First-principles data

| formula | symmetry | system | measured | functional | remark | result |
|---|---|---|---|---|---|---|
| Ru2GdGe2 | No. 139 | lattice fixed to that of GdRu2Si2 | - | LDA | - | density of electronic states g(E) within roughly 0.2 eV on either side of the Fermi level 0.563 states/eV per atom; spin polarization near the Fermi level -10.55 %; highest spin magnetic moment among all atomic sites 6.918 μ_B |
| niobium diselenide | - | 2D sheet, -1% uniaxial strain along the shortest lattice vector | - | SCAN | - | density of electronic states g(E) within roughly 0.2 eV on either side of the Fermi level 0.877 states/eV per atom |
| B27 titanium monosilicide | - | -2.4% isotropic strain within the (100) plane | - | PBEsol | - | density of electronic states g(E) within roughly 0.2 eV on either side of the Fermi level 0.326 states/eV per atom |
| TaFeRu2 | No. 225 | - | - | LDA | - | density of electronic states g(E) within roughly 0.2 eV on either side of the Fermi level 0.842 states/eV per atom; ⟨vF⟩ 2.958 10⁵ m/s; spin polarization near the Fermi level -13.23 %; highest spin magnetic moment among all atomic sites 3.037 μ_B |
| MoRu | P-6m2 | -1.2% biaxial strain in the (0001) plane | - | r2SCAN+SOC | - | density of electronic states g(E) within roughly 0.2 eV on either side of the Fermi level 0.782 states/eV per atom; ⟨vF⟩ 5.578 10⁵ m/s; strain energy Es 8.415 meV/atom; average in-plane stress (tensile positive) -7.938 GPa |
| Pb2Ge2Se3Te3 | Cm | on the lattice of Pb2Si2Se3Te3 | - | LDA | - | density of electronic states g(E) within roughly 0.2 eV on either side of the Fermi level 0.423 states/eV per atom |
| Sn2Au2Ag3Pd | No. 6 | - | - | LDA | - | density of electronic states g(E) within roughly 0.2 eV on either side of the Fermi level 0.303 states/eV per atom |
| bcc vanadium | - | - | C11 = 228 GPa (single crystal, 300 K), C12 = 119 GPa (cubic, single crystal, 293 K) | revPBE | - | density of electronic states g(E) within roughly 0.2 eV on either side of the Fermi level 1.818 states/eV per atom; ⟨vF⟩ 3.818 10⁵ m/s; single-crystal elastic constant C11 250.4 GPa; single-crystal elastic constant C12 135.9 GPa |
| CoPt3Ni2 | C2/m | -1.5% biaxial strain in the (001) plane | - | PBEsol | - | density of electronic states g(E) within roughly 0.2 eV on either side of the Fermi level 1.231 states/eV per atom; spin polarization near the Fermi level -60.42 %; highest spin magnetic moment among all atomic sites 1.902 μ_B; strain energy Es 7.566 meV/atom; average in-plane stress (tensile positive) -6.286 GPa |
| iron digermanide | No. 123 | - | FeGe2 (tetragonal Al2Cu type, I4/mcm): ordered moment = 1.2 μB (for Fe) | PBEsol | - | density of electronic states g(E) within roughly 0.2 eV on either side of the Fermi level 0.547 states/eV per atom; ⟨vF⟩ 2.256 10⁵ m/s; highest spin magnetic moment among all atomic sites 0.000 μ_B |
| ScNbTe2 | P-3m1 | - | - | optB86b-vdW | - | density of electronic states g(E) within roughly 0.2 eV on either side of the Fermi level 0.492 states/eV per atom; ⟨vF⟩ 2.632 10⁵ m/s |
| Sn2Cu3Ni3 | No. 6 | sheared by +4.5% between the [010] and [001] axes | - | PBEsol | - | density of electronic states g(E) within roughly 0.2 eV on either side of the Fermi level 0.485 states/eV per atom; strain energy Es 4.798 meV/atom; tangential stress 2.645 GPa |
| Ga2AlLi2As | No. 156 | -1.5% isotropic strain within the (10-10) plane | - | RPBE | - | density of electronic states g(E) within roughly 0.2 eV on either side of the Fermi level 0.187 states/eV per atom |
| α-CrSr2O4 | - | - | - | PBEsol | - | density of electronic states g(E) within roughly 0.2 eV on either side of the Fermi level 0.371 states/eV per atom; spin polarization near the Fermi level 89.77 %; highest spin magnetic moment among all atomic sites 1.474 μ_B |
| Pt3IrGeSi3 | No. 6 | - | - | PBEsol | - | density of electronic states g(E) within roughly 0.2 eV on either side of the Fermi level 0.244 states/eV per atom |
| Ni2PdPtSi4 | No. 6 | -0.8% isotropic strain within the (001) plane | - | LDA | - | density of electronic states g(E) within roughly 0.2 eV on either side of the Fermi level 0.255 states/eV per atom; strain energy Es 1.605 meV/atom; average in-plane stress (tensile positive) -2.519 GPa |
| Sn8PdPt | No. 21 | - | - | SCAN | - | density of electronic states g(E) within roughly 0.2 eV on either side of the Fermi level 0.328 states/eV per atom |
| Mo2TiZrSi4 | No. 25 | +1% uniaxial deformation along [001] | - | r²SCAN | - | density of electronic states g(E) within roughly 0.2 eV on either side of the Fermi level 0.537 states/eV per atom; strain energy Es 0.586 meV/atom; uniaxial stress (tension positive) 1.205 GPa |
| Ti2CSi | No. 166 | - | - | PBEsol | - | density of electronic states g(E) within roughly 0.2 eV on either side of the Fermi level 0.461 states/eV per atom; ⟨vF⟩ 4.099 10⁵ m/s |
| Cu5La | No. 191 | lattice fixed to that of LaPd5 | - | PBEsol | doubtful | density of electronic states g(E) within roughly 0.2 eV on either side of the Fermi level 0.629 states/eV per atom |
| Si3C | No. 115 | +2.4% isotropic strain within the (001) plane | - | LDA | - | density of electronic states g(E) within roughly 0.2 eV on either side of the Fermi level 0.097 states/eV per atom; average in-plane stress (tensile positive) 5.045 GPa |
| CuCo | No. 25 | +0.75% isotropic strain within the (001) plane | - | PBE | - | density of electronic states g(E) within roughly 0.2 eV on either side of the Fermi level 1.073 states/eV per atom; spin polarization near the Fermi level -68.70 %; highest spin magnetic moment among all atomic sites 1.583 μ_B |
| Ti3HfSi3Ge | No. 6 | -1.6% isotropic strain within the (010) plane | - | PBEsol | - | density of electronic states g(E) within roughly 0.2 eV on either side of the Fermi level 0.263 states/eV per atom; strain energy Es 7.689 meV/atom; average in-plane stress (tensile positive) -4.783 GPa |
| Nb4CN3 | No. 25 | pressure: 6 GPa | - | PBE | - | density of electronic states g(E) within roughly 0.2 eV on either side of the Fermi level 0.382 states/eV per atom |